Simulation summary

| Formula | Symmetry | Case | experiment | Method | Remark | E_f [eV per atom] |
|---|---|---|---|---|---|---|
| WAg₂Se₄ | I4̄2m | two-dimensional crystal, layer count 1 | - | optB86b-vdW | doubtful: it includes the strain energy of another functional's geometry | -0.03 |
| Co₂ErSi₂ | I4/mmm | - | - | DFT (r2SCAN) | doubtful: it includes the strain energy of another functional's geometry | -0.74 |
| Al₃RhMg₂ | R3̄m | - | - | PET-OMat-S (machine-learned potential) | - | -0.42 |
| Al₂MnGe | Cmcm | - | - | DFT (PBEsol) | - | -0.18 |
| ScGaY₄N₆ | C2/m | - | - | PET-MAD-S 1.6 (machine-learned potential) | - | -1.64 |
| TaCu2Al | P4/mmm | - | - | DFT (LDA) | doubtful: it includes the strain energy of another functional's geometry | -0.11 |
| Pd₆La₂B | P3̄m1 | - | - | GAM | doubtful: it includes the strain energy of another functional's geometry | -0.57 |
| SnCu₄SiSe₂Te₄ | Cm | - | - | PET-OMAD-S (machine-learned potential) | - | -0.11 |
| Sn₂ZnPdSr | P4/nmm | - | - | rev-vdW-DF2 | doubtful: it includes the strain energy of another functional's geometry | -0.58 |
| Nb₄Pb₂SrBa₂O₁₅ | P3m1 | - | - | MACE-MPA-0 (machine-learned potential) | - | -2.67 |
| AlZn₃Y₄ | R3̄m | - | - | MACE-MPA-0 (machine-learned potential) | - | -0.39 |
| Zr3Co8In | P3m1 | - | - | SOGGA11 | doubtful: it includes the strain energy of another functional's geometry | -0.25 |
| Co₈Nb₃Ta₅ | Cm | - | - | hybrid DFT (HSE06) | doubtful: it includes the strain energy of another functional's geometry | 0.06 |
| MoTiC | R3m | - | - | PET-OMat-S (machine-learned potential) | - | -0.48 |
| Co₂MoTi₃Si₃ | Amm2 | - | - | SevenNet-l3i5 (machine-learned potential) | - | -0.78 |
| Pt₅Y₄Ca | P4/mmm | - | - | hybrid DFT (HSE06) | doubtful: it includes the strain energy of another functional's geometry | -1.26 |
| CuSrBaGe | R3m | - | - | r²SCAN+rVV10 | - | -0.40 |
| Co₃Mo | Pmmn | - | Co3Mo (P63/mmc): formation enthalpy -21.2 kJ/mol, or -0.05493 eV/atom (298 K, solid-electrolyte emf data) | DFT (r2SCAN) | - | 0.11 |
| Al₃Mn₄Ta | P4/mmm | - | - | DFT (r2SCAN) | - | -0.23 |
| Mo₃V₃Sb₂ | R32 | - | - | DFT (r2SCAN) | - | -0.16 |
| Cd₂MgSSe₂ | P3m1 | - | - | DFT (r2SCAN) | doubtful: it includes the strain energy of another functional's geometry | -0.94 |
| Mo₃W₄Nb₂ | P3̄m1 | - | - | PET-OMAD-S (machine-learned potential) | - | -0.04 |
| ScY₃Te₈ | C2 | - | - | PET-MAD-S 1.6 (machine-learned potential) | - | -1.33 |
| Mg2Pd6B | Fm-3m | - | - | DFT (r2SCAN) | - | -0.61 |
| karelianite (vanadium sesquioxide) | - | - | formation enthalpy -290 kcal/mol, or -2.52 eV/atom (298 K) | DFT (r2SCAN) | - | -2.68 |
| Hf3Ti2Sb3 | P63/mcm | - | - | PET-OMat-S (machine-learned potential) | - | -0.52 |
| Bi₄Ni₄TiZrMg₂ | I4̄ | - | - | hybrid DFT (HSE06) | - | -0.45 |
| K2MgGeS4 | I-42m | - | - | DFT (PBEsol) | - | -1.07 |
| Lu₃Y₂LaN₆ | C2/m | - | - | BLYP | doubtful: it includes the strain energy of another functional's geometry | -1.65 |
| Ag₃RbSe₂ | P3̄m1 | - | - | SG4 | - | -0.35 |
| WMoSeTe3 | Pmn21 | sheet, 1 layer | - | hybrid DFT (HSE06) | doubtful: it includes the strain energy of another functional's geometry | -0.33 |
| WMoTi₄Se₂Te₁₀ | Cm | - | - | SevenNet-l3i5 (machine-learned potential) | doubtful: it includes the strain energy of another functional's geometry | -0.56 |